According to r2SCAN, hexagonal yttrium nickel phosphide YNiP (space group P63/mmc, No. 194) has a theoretical bandgap of 0.00 eV.

At the r2SCAN+rVV10 level, orthorhombic thallium niobium selenide Tl3NbSe4 (space group Pmn21, No. 31) shows a theoretical bandgap of 1.54 eV.

According to r2SCAN+rVV10, orthorhombic potassium copper vanadium sulfide K2CuVS4 (space group Fddd, No. 70) has a theoretical bandgap of 1.43 eV.

At the r2SCAN+U level, triclinic V2Si4O11 (space group P-1, No. 2) shows a theoretical bandgap of 1.72 eV.

According to r2SCAN, trigonal silver indium gallium oxide Ag2InGaO4 (space group P-3m1, No. 164) has a theoretical bandgap of 0.85 eV.

At the r2SCAN level, monoclinic sodium rhenium nitride Na4ReN3 (space group Cc, No. 9) shows a theoretical bandgap of 2.91 eV.

According to r2SCAN, monoclinic lanthanum titanium oxide La2Ti4O11 (space group C2/c, No. 15) has a theoretical bandgap of 3.64 eV.

According to r2SCAN, cubic Sr2ZnMoO6 has a theoretical bandgap of 2.38 eV. In experiments on Sr2ZnMoO6 (I4/m), the band gap is 2.7 eV (powder, diffuse reflectance).

According to r2SCAN, monoclinic CsCrP2S7 (space group C2, No. 5) has a theoretical bandgap of 2.17 eV.

At the r2SCAN+U level, BaCo(SeO3)2 (space group Pnma) shows a theoretical bandgap of 3.52 eV.

At the r2SCAN+rVV10 level, monoclinic TaOI2 (space group C2/m, No. 12) shows a theoretical bandgap of 1.11 eV.

According to r2SCAN, NaInCr2O8·2H2O (space group C2/m) has a theoretical bandgap of 2.95 eV.

According to r2SCAN, monoclinic Sr3B6O11F2 (space group P21, No. 4) has a theoretical bandgap of 6.08 eV.

At the r2SCAN level, RbGdO2 (space group R-3m) shows a theoretical bandgap of 3.84 eV.

At the r2SCAN level, tetragonal ZnIn2GeN4 (space group I-42m, No. 121) shows a theoretical bandgap of 0.77 eV.

According to r2SCAN+rVV10, CsYbCoS3 (space group Cmcm) has a theoretical bandgap of 0.00 eV.

According to r2SCAN, Sm2(CN2)3 (space group C2/m) (remark: 4f levels left out) has a theoretical bandgap of 2.80 eV.

According to r2SCAN+rVV10, monoclinic lithium gallium bromide LiGaBr3 (space group P21/m, No. 11) has a theoretical bandgap of 3.59 eV.

According to r2SCAN+rVV10, rhombohedral thallium samarium sulfide TlSmS2 (space group R-3m, No. 166) (remark: 4f levels left out) has a theoretical bandgap of 1.77 eV.

According to r2SCAN+U, tetragonal Ba2CoSbO6 (space group I4/mmm, No. 139) has a theoretical bandgap of 1.49 eV.

At the r2SCAN+U+rVV10 level, hexagonal cesium vanadium bromide CsVBr3 (space group P63/mmc, No. 194) shows a theoretical bandgap of 3.13 eV.

According to r2SCAN+U, rhombohedral BaMn(SO4)2 (space group R-3, No. 148) has a theoretical bandgap of 5.19 eV.

At the r2SCAN+rVV10 level, orthorhombic Ba3SnTeS4 (space group Cmcm, No. 63) shows a theoretical bandgap of 2.22 eV.

According to r2SCAN+rVV10, triclinic silver niobium fluoride AgNb2F12 (space group P-1, No. 2) has a theoretical bandgap of 1.34 eV.

According to r2SCAN+rVV10, orthorhombic mercury cadmium sulfide HgCdS2 (space group Pna21, No. 33) has a theoretical bandgap of 0.70 eV.

According to r2SCAN+U, Mg2VO4 (space group I41/amd) has a theoretical bandgap of 0.70 eV.

At the r2SCAN+U level, monoclinic strontium yttrium molybdenum oxide Sr2YMoO6 (space group C2/m, No. 12) shows a theoretical bandgap of 1.13 eV.

At the r2SCAN level, orthorhombic calcium titanium oxide CaTi3O7 (space group Pnma, No. 62) shows a theoretical bandgap of 3.32 eV.

According to r2SCAN, CuRu3O12 (space group R3c) has a theoretical bandgap of 0.06 eV.

At the r2SCAN level, tetragonal intermetallic ScMn2Ga5 (space group I4/mmm, No. 139) shows a theoretical bandgap of 0.00 eV.

At the r2SCAN level, ScInO3 (space group R-3) shows a theoretical bandgap of 3.90 eV.

At the r2SCAN level, monoclinic Li(H2SeO3)(HSeO3) (space group Pc, No. 7) shows a theoretical bandgap of 4.80 eV. When it is measured, the optical gap is 4.9 eV (single crystal, 293 K, optical absorption edge).